When α-cristobalite germania is calculated with PBEsol, the lowest optical phonon at the zone centre (negative if imaginary) is 71.25 cm⁻¹, the mean electronic relative permittivity is 2.959, the long-wavelength refractive index (mean over directions) is 1.720 and the birefringence (extraordinary less ordinary index) is -0.008. In experiments on GeO2 (P42/mnm), the electronic permittivity is 4.4 (along c). In experiments on GeO2 (amorphous), the refractive index is 1.607 (at 589 nm). In experiments on GeO2 (hexagonal, P3121), the size of the birefringence is 0.04.
When Ta₂NbSbO₁₀ in Pm ((010)-plane biaxial strain: +3%) is calculated with rev-vdW-DF2 (remark: doubtful), the mean electron effective mass is 1.27 electron masses.
We ran PBEsol on Ga₅SiTe₄ in I4/m (remark: without LO-TO splitting) and found that its highest zone-center phonon frequency is 325 cm⁻¹.
We ran PBEsol on TaIrCuIn in F4̄3m and found that its lowest optical phonon at the zone centre (negative if imaginary) is 106.1 cm⁻¹.
When Hf₃Br₂Cl₄ in P3m1 is calculated with BEEF-vdW, the formation energy is -1.46 eV per atom.
We ran PBEsol on Ta4Os2NiPdSn4 in I-4 (+3% biaxial strain in the (001) plane, other dimensions held) and found that its mean electron effective mass is 0.74 electron masses.
We ran PBEsol on CoAgNi₆ in P2/m and found that its net magnetic moment is 0.66 μB per atom.
When Pb₂MgZnSe₄ in Pmmm is calculated with r2SCAN, the formation energy is -0.66 eV per atom.